Simulation summary

| Crystal | Symmetry | Method | Result | lab value |
|---|---|---|---|---|
| intermetallic Ca₅Pd₂Pt | I4/mcm | DFT (r2SCAN) | plasma frequency 2.36 eV; rms Fermi velocity 3.12 ×10⁵ m/s; resistivity times mean free path 31.4 ×10⁻¹⁶ Ω m²; lowest plasma frequency 2.17 eV; highest plasma frequency 2.71 eV; resistivity times mean free path along best axis 25.1 ×10⁻¹⁶ Ω m² | - |
| barium palladium zinc arsenide (Ba₂Pd₆ZnAs) | C2/m | DFT (r2SCAN) | plasma frequency 2.32 eV; rms Fermi velocity 3.38 ×10⁵ m/s; resistivity times mean free path 34.0 ×10⁻¹⁶ Ω m²; lowest plasma frequency 1.58 eV; highest plasma frequency 2.97 eV; resistivity times mean free path along best axis 23.7 ×10⁻¹⁶ Ω m² | - |
| CeAm₂Po₃ | Immm | r2SCAN+rVV10 | plasma frequency 1.71 eV; rms Fermi velocity 2.35 ×10⁵ m/s; resistivity times mean free path 51.1 ×10⁻¹⁶ Ω m²; lowest plasma frequency 1.05 eV; highest plasma frequency 2.15 eV; resistivity times mean free path along best axis 36.5 ×10⁻¹⁶ Ω m² | - |
| intermetallic FeRu₅Al₆ | Immm | DFT (r2SCAN) | plasma frequency 4.04 eV; rms Fermi velocity 5.47 ×10⁵ m/s; resistivity times mean free path 17.2 ×10⁻¹⁶ Ω m²; lowest plasma frequency 3.30 eV; highest plasma frequency 4.61 eV; resistivity times mean free path along best axis 13.0 ×10⁻¹⁶ Ω m² | - |
| Zr2Pt3Au3 | R32 | DFT (r2SCAN) | plasma frequency 3.31 eV; rms Fermi velocity 4.16 ×10⁵ m/s; resistivity times mean free path 21.8 ×10⁻¹⁶ Ω m²; lowest plasma frequency 3.03 eV; highest plasma frequency 3.44 eV; resistivity times mean free path along best axis 20.0 ×10⁻¹⁶ Ω m² | - |
| perovskite-type YRh₃B | - | DFT (r2SCAN) | plasma frequency 3.54 eV; rms Fermi velocity 3.42 ×10⁵ m/s; resistivity times mean free path 15.3 ×10⁻¹⁶ Ω m²; spin polarisation of current -30 % | - |
| intermetallic Ca₄MgAg₃ | P4/mmm | DFT (r2SCAN) | plasma frequency 5.67 eV; rms Fermi velocity 6.15 ×10⁵ m/s; resistivity times mean free path 10.6 ×10⁻¹⁶ Ω m²; lowest plasma frequency 5.51 eV; highest plasma frequency 5.75 eV; resistivity times mean free path along best axis 10.5 ×10⁻¹⁶ Ω m² | - |
| Sc2PtCuAl4 | Amm2 | DFT (r2SCAN) | plasma frequency 3.24 eV; rms Fermi velocity 4.82 ×10⁵ m/s; resistivity times mean free path 24.8 ×10⁻¹⁶ Ω m²; lowest plasma frequency 2.02 eV; highest plasma frequency 3.96 eV; resistivity times mean free path along best axis 17.1 ×10⁻¹⁶ Ω m² | - |
| zirconium selenide (Zr₂Se) | P4/nmm | DFT (r2SCAN) | plasma frequency 3.19 eV; rms Fermi velocity 4.21 ×10⁵ m/s; resistivity times mean free path 22.0 ×10⁻¹⁶ Ω m²; lowest plasma frequency 1.77 eV; highest plasma frequency 3.70 eV; resistivity times mean free path along best axis 16.5 ×10⁻¹⁶ Ω m² | - |
| hcp rhodium | - | DFT (r2SCAN) | plasma frequency 8.38 eV; rms Fermi velocity 4.89 ×10⁵ m/s; resistivity times mean free path 3.73 ×10⁻¹⁶ Ω m²; lowest plasma frequency 7.97 eV; highest plasma frequency 9.15 eV; resistivity times mean free path along best axis 2.82 ×10⁻¹⁶ Ω m² | Rh (Fm-3m): plasma energy 4.16 eV (from infrared Drude fit, optical), product of resistivity and mean free path 4.5 10⁻¹⁶ Ω m² (film, by Fuchs' model, Fuchs-Sondheimer fit of resistivity against thickness) |
| iron nickel germanide (Fe₆NiGe) | C2/m | DFT (r2SCAN) | plasma frequency 5.32 eV; rms Fermi velocity 4.26 ×10⁵ m/s; resistivity times mean free path 10.7 ×10⁻¹⁶ Ω m²; lowest plasma frequency 4.87 eV; highest plasma frequency 5.61 eV; resistivity times mean free path along best axis 9.36 ×10⁻¹⁶ Ω m² | - |
| intermetallic Au₂InGa₃ | P1̄ | DFT (r2SCAN) | plasma frequency 5.77 eV; rms Fermi velocity 8.95 ×10⁵ m/s; resistivity times mean free path 13.9 ×10⁻¹⁶ Ω m²; lowest plasma frequency 4.29 eV; highest plasma frequency 6.65 eV; resistivity times mean free path along best axis 10.6 ×10⁻¹⁶ Ω m² | - |
| lanthanum platinum phosphide (La₃Pt₂P₄) | C2/m | DFT (r2SCAN) | plasma frequency 2.81 eV; rms Fermi velocity 3.91 ×10⁵ m/s; resistivity times mean free path 26.3 ×10⁻¹⁶ Ω m²; lowest plasma frequency 2.40 eV; highest plasma frequency 3.09 eV; resistivity times mean free path along best axis 22.7 ×10⁻¹⁶ Ω m² | - |
| intermetallic TiNiCuZn | F4̄3m | DFT (r2SCAN) | plasma frequency 4.19 eV; rms Fermi velocity 3.30 ×10⁵ m/s; resistivity times mean free path 9.80 ×10⁻¹⁶ Ω m² | - |
| tantalum manganese silicide (Ta₄Mn₂Si₅) | Ibam | DFT (r2SCAN) | plasma frequency 2.06 eV; rms Fermi velocity 2.51 ×10⁵ m/s; resistivity times mean free path 31.4 ×10⁻¹⁶ Ω m²; lowest plasma frequency 1.28 eV; highest plasma frequency 2.37 eV; resistivity times mean free path along best axis 23.7 ×10⁻¹⁶ Ω m² | - |
| intermetallic Ca₃Mg₇Ag₂ | R3̄m | DFT (r2SCAN) | plasma frequency 4.71 eV; rms Fermi velocity 6.31 ×10⁵ m/s; resistivity times mean free path 15.5 ×10⁻¹⁶ Ω m²; lowest plasma frequency 4.48 eV; highest plasma frequency 5.14 eV; resistivity times mean free path along best axis 13.2 ×10⁻¹⁶ Ω m² | - |
| intermetallic MgPd₄Sn₂ | R3̄m | DFT (r2SCAN) | plasma frequency 6.42 eV; rms Fermi velocity 7.92 ×10⁵ m/s; resistivity times mean free path 9.97 ×10⁻¹⁶ Ω m²; lowest plasma frequency 5.75 eV; highest plasma frequency 6.73 eV; resistivity times mean free path along best axis 9.33 ×10⁻¹⁶ Ω m² | - |
| yttrium aluminum germanide (Y₃Al₂Ge₄) | C2/m | DFT (r2SCAN) | plasma frequency 2.75 eV; rms Fermi velocity 3.99 ×10⁵ m/s; resistivity times mean free path 29.0 ×10⁻¹⁶ Ω m²; lowest plasma frequency 2.17 eV; highest plasma frequency 3.07 eV; resistivity times mean free path along best axis 23.0 ×10⁻¹⁶ Ω m² | - |
| lanthanum cobalt oxide (La₃CoO₇) | Cmcm | r2SCAN+U | plasma frequency 0.83 eV; rms Fermi velocity 1.36 ×10⁵ m/s; resistivity times mean free path 107 ×10⁻¹⁶ Ω m²; lowest plasma frequency 0.56 eV; highest plasma frequency 1.15 eV; resistivity times mean free path along best axis 62.9 ×10⁻¹⁶ Ω m² | - |
| intermetallic CrCo₂Ni₉ | P4/mmm | DFT (r2SCAN) | plasma frequency 4.26 eV; rms Fermi velocity 2.61 ×10⁵ m/s; resistivity times mean free path 8.73 ×10⁻¹⁶ Ω m²; lowest plasma frequency 3.54 eV; highest plasma frequency 4.58 eV; resistivity times mean free path along best axis 7.57 ×10⁻¹⁶ Ω m² | - |
| intermetallic Sr₅RhAg₂ | C2/c | DFT (r2SCAN) | plasma frequency 1.97 eV; rms Fermi velocity 2.94 ×10⁵ m/s; resistivity times mean free path 39.9 ×10⁻¹⁶ Ω m²; lowest plasma frequency 1.66 eV; highest plasma frequency 2.12 eV; resistivity times mean free path along best axis 34.1 ×10⁻¹⁶ Ω m² | - |
| intermetallic Ca₃Pd₄In₄ | Immm | DFT (r2SCAN) | plasma frequency 4.38 eV; rms Fermi velocity 6.25 ×10⁵ m/s; resistivity times mean free path 17.0 ×10⁻¹⁶ Ω m²; lowest plasma frequency 3.98 eV; highest plasma frequency 4.81 eV; resistivity times mean free path along best axis 14.0 ×10⁻¹⁶ Ω m² | - |
| intermetallic LaNiCuSn₂ | P4/nmm | DFT (r2SCAN) | plasma frequency 4.74 eV; rms Fermi velocity 6.44 ×10⁵ m/s; resistivity times mean free path 14.9 ×10⁻¹⁶ Ω m²; lowest plasma frequency 3.94 eV; highest plasma frequency 5.09 eV; resistivity times mean free path along best axis 12.7 ×10⁻¹⁶ Ω m² | - |
| intermetallic Y₄Rh₂CuGa | P4/mmm | DFT (r2SCAN) | plasma frequency 4.84 eV; rms Fermi velocity 5.62 ×10⁵ m/s; resistivity times mean free path 12.2 ×10⁻¹⁶ Ω m²; lowest plasma frequency 4.70 eV; highest plasma frequency 4.91 eV; resistivity times mean free path along best axis 11.7 ×10⁻¹⁶ Ω m² | - |
| yttrium vanadium aluminum carbide (Y₂V₄Al₃C₃) | C2/c | DFT (r2SCAN) | plasma frequency 1.93 eV; rms Fermi velocity 1.75 ×10⁵ m/s; resistivity times mean free path 24.8 ×10⁻¹⁶ Ω m²; lowest plasma frequency 1.71 eV; highest plasma frequency 2.23 eV; resistivity times mean free path along best axis 19.4 ×10⁻¹⁶ Ω m² | - |
| intermetallic HfBi | P2₁3 | DFT (r2SCAN) | plasma frequency 3.98 eV; rms Fermi velocity 5.91 ×10⁵ m/s; resistivity times mean free path 19.0 ×10⁻¹⁶ Ω m² | - |
| PtAu2Sn6 | P-31m | DFT (r2SCAN) | plasma frequency 5.17 eV; rms Fermi velocity 8.32 ×10⁵ m/s; resistivity times mean free path 15.9 ×10⁻¹⁶ Ω m²; lowest plasma frequency 5.11 eV; highest plasma frequency 5.21 eV; resistivity times mean free path along best axis 15.3 ×10⁻¹⁶ Ω m² | - |
| intermetallic YPd₄Al₃ | R3̄m | DFT (r2SCAN) | plasma frequency 5.34 eV; rms Fermi velocity 7.54 ×10⁵ m/s; resistivity times mean free path 13.8 ×10⁻¹⁶ Ω m²; lowest plasma frequency 4.47 eV; highest plasma frequency 5.73 eV; resistivity times mean free path along best axis 12.2 ×10⁻¹⁶ Ω m² | - |
| Ba6In5 | Immm | DFT (r2SCAN) | plasma frequency 1.58 eV; rms Fermi velocity 3.23 ×10⁵ m/s; resistivity times mean free path 72.3 ×10⁻¹⁶ Ω m²; lowest plasma frequency 1.29 eV; highest plasma frequency 1.85 eV; resistivity times mean free path along best axis 54.9 ×10⁻¹⁶ Ω m² | - |
| MgZr2 | I4/mmm | DFT (r2SCAN) | plasma frequency 3.50 eV; rms Fermi velocity 3.72 ×10⁵ m/s; resistivity times mean free path 17.1 ×10⁻¹⁶ Ω m²; lowest plasma frequency 2.87 eV; highest plasma frequency 3.78 eV; resistivity times mean free path along best axis 14.3 ×10⁻¹⁶ Ω m² | - |
| cesium protactinium iodide (Cs₂PaI₈) | C2/m | r2SCAN+rVV10 | plasma frequency 1.75 eV; rms Fermi velocity 4.84 ×10⁵ m/s; resistivity times mean free path 166 ×10⁻¹⁶ Ω m²; lowest plasma frequency 0.01 eV; highest plasma frequency 3.03 eV; resistivity times mean free path along best axis 55.5 ×10⁻¹⁶ Ω m² | - |
| intermetallic AgInGaSn | Pmm2 | DFT (r2SCAN) | plasma frequency 7.80 eV; rms Fermi velocity 12.1 ×10⁵ m/s; resistivity times mean free path 10.3 ×10⁻¹⁶ Ω m²; lowest plasma frequency 7.45 eV; highest plasma frequency 8.37 eV; resistivity times mean free path along best axis 9.47 ×10⁻¹⁶ Ω m² | - |